Simulation summary

Calculations on AsSeI (space group P2$_{1}$/c) with r2SCAN meta-GGA yield an E$_{f}$ of -0.2 eV per atom.

With r2SCAN0, we obtain for Cs$_{4}$Ge(P$_{2}$Se$_{6}$)$_{2}$ (space group Pca2$_{1}$) a length of lattice vector a of 14.820 Å, a lattice constant b of 7.767 Å and a lattice constant c of 24.930 Å. As measured, it has a = 14.327, b = 7.62, c = 24.63 Å (293 K, diffraction, on the paper's own axes).